DFT results

formula  symmetry  system  experimental value  theory  remark  result
hexagonal GeSb2Te4  R-3m  -  -  r²SCAN+rVV10  -  mean atomic volume 30.9 A^3/atom
ordered ScGa₀.₅Al₀.₅O₃  #187  -3% biaxial strain in the (0001) plane, other dimensions held  -  HSE06  -  calculated bandgap energy 5.67 eV
R8 Si  #148  -2% biaxial strain in the (0001) plane  unstrained Si (Fd-3m): volume 20.02 Å³/atom (298 K, diffraction)  spline MEAM (force field)  doubtful: this method may have relaxed the cell to another structure than the given one  mean atomic volume 16.6 A^3/atom
Pb2Sc2Te5  Cm  -  -  PBEsol  -  hole eff. mass (directional harmonic avg.) 0.253 m₀
ScGe2SbTe5  P3m1  -  -  HSEsol  -  calculated bandgap energy 0.65 eV
ordered MoS₁.₅Se₀.₅  -  sheet, +2.4% biaxial strain in its plane  -  PBEsol  doubtful  CBM depth below vacuum 4.60 eV
Co1 Fe1 Mn1 Ni1  #47  +2% uniaxial strain along [100], other dimensions held  unstrained Co1 Fe1 Mn1 Ni1 (fcc, Fm-3m): saturation moment per atom 0.19 μB (as-cast, not at 0 K)  PBEsol  -  net spin moment 1.09 μ_B/atom
Hf2 Mo1 O8 V1  #35  -  -  PBE  doubtful: it includes the strain energy of another functional's geometry  E_f -2.80 eV per atom
S2 V1  -  sheet, +1.2% biaxial strain in its plane  -  LDA  -  calculated bandgap energy 0.00 eV
Hf3Zr5Si8  Pm  -  -  rVV10  doubtful: it includes the strain energy of another functional's geometry  E_f -0.78 eV per atom
Cr3 Si4 V1  #146  +2.4% biaxial strain in the (0001) plane, other dimensions held  -  PBEsol  -  DOS near EF (about ±0.2 eV) 0.960 states/eV per atom; strain energy Es 20.50 meV per atom; mean biaxial stress (tension positive) 10.66 GPa
Ag3 Au1  #65  -  -  WC  doubtful  mean Fermi velocity ⟨vF⟩ 11.40 10⁵ m/s